Calculated properties

Ag₂ZnSnSe₃S (Cm) was studied in DFT-r2SCAN, where its average volume per atom equals 25.4 Å^3/atom.
Mg₂YSi₂ (P4/mmm) was studied in DFT-PBEsol, where its average volume per atom equals 19.7 Å^3/atom.
VHfWC3 (P-3m1) was studied in DFT-PBEsol, where its average volume per atom equals 10.3 Å^3/atom.
P (elemental phosphorus) (R-3m) (pressurized to 2 GPa) was studied in PET-OMat-S+D3(BJ) (machine-learned potential), where its softest optical mode frequency at q = 0 (negative if unstable) equals 66.05 1/cm.
Ta₄Ge₃Sn (Pm) was studied in DFT-PBEsol, where its density of states within about 0.2 eV of the Fermi energy equals 0.546 states/eV per atom.
C49 zirconium disilicide (ε_[100] = -3%, uniaxial) was studied in DFT-HSE06, where its average volume per atom equals 16.3 Å^3/atom. In experiments on unstrained ZrSi2 (Cmcm), the volume is 16.71 Å³/atom (diffraction).
Within SevenNet-0+D3(BJ) (machine-learned potential), CaAgSeI (R-3m) is found to have a softest optical mode frequency at q = 0 (negative if unstable) of 29.29 1/cm.
MgZrAu₂Si₂ (P-6m2) was studied in DFT-PBEsol, where its formation enthalpy equals -0.61 eV per atom.
GeC (germanium carbide) (R-3m) (under biaxial strain of -1.5% in the (0001) plane) was studied in GFN1-xTB (tight binding), where its E(ε) − E(0) equals 6.387 meV atom⁻¹ and its ⟨σ_∥⟩ (tension positive) equals -5.447 GPa.
Li₄SrAs₂ (R-3m) was studied in DFT-PBEsol, where its isotropically averaged refractive index n(λ → ∞) equals 2.931.
Within DFT-PBEsol, Al6P3SbAs2 (Cm) (remark: doubtful) is found to have a conduction-band effective mass of 0.32 m₀.
LuWN₃ (Pm) was studied in PET-MAD-S 1.6 (machine-learned potential), where its K_0 equals 125 GPa.
Au₄Ca₄Bi₃Sb (P-43m) was studied in vdW-DF-cx, where its average volume per atom equals 27.0 Å^3/atom.
Tl₂PbCl₆ (P-3m1) was studied in mBEEF, where its conduction-band effective mass equals 0.87 m₀.
Cu₂HOCl (P4mm) was studied in r2SCAN+D3(BJ), where its ρ equals 4.679 g/cm³, its mean nearest-neighbour distance equals 1.699 Å, its length of lattice vector a equals 3.803 Å, its cell parameter along the c axis equals 4.405 Å and its avg. NN distance at the Cu site (2 neighbors) equals 2.013 Å.
MgY₂Ni₂ (Immm) (pressurized to 1.5 GPa) was studied in rMS-RPBEl, where its density of states within about 0.2 eV of the Fermi energy equals 0.764 states/eV per atom.
P₂Te₅ (Fdd2) was studied in DFT-PBEsol, where its theoretical direct band gap equals 0.635 eV.
MgY2Sc (P4/mmm) was studied in DFT-HSE06, where its theoretical E_gap equals 0.00 eV.
Within DFT-r2SCAN, SnGeO₄ (I-4m2) (under biaxial strain of +2% in the (001) plane) is found to have a length of lattice vector a of 3.941 Å, a cell parameter along the c axis of 9.494 Å, a ρ of 5.751 g/cm³, a mean nearest-neighbour distance of 1.929 Å, a shortest O–neighbor distance in the first coordination shell of 1.848 Å and a longest O–X distance (X = first-shell neighbor) of 2.064 Å.
Within DFT-PBEsol, Rb₂NaInF₆ (Fm-3m) (remark: without LO-TO splitting) is found to have an ω_max(Γ) of 500 1/cm.
Within MACE-MPA-0 (machine-learned potential), AlScInN3 (P2/m) is found to have a Hill shear modulus of 112.3 GPa, a Hill-averaged Young's modulus of 283.7 GPa, a ν_VRH of 0.262, an isotropic aggregate V_P of 7.817 km s⁻¹, a v_t (polycrystal) of 4.436 km s⁻¹ and a Debye temperature from elastic constants of 658.5 K.
Within r2SCAN+D3(BJ), CH₂ClF (Freon 31) (P2₁) (pressurized to 2 GPa) (remark: without LO-TO splitting) is found to have an ω_max(Γ) of 3226 1/cm.
KICl2 (R-3m) (on the lattice of RbICl2) was studied in DFT-PBEsol (remark: without LO-TO splitting), where its ω_max(Γ) equals 261 1/cm.
VTi₂SiC₄ (P3m1) was studied in PET-OMat-S (machine-learned potential), where its softest optical mode frequency at q = 0 (negative if unstable) equals 97.88 1/cm.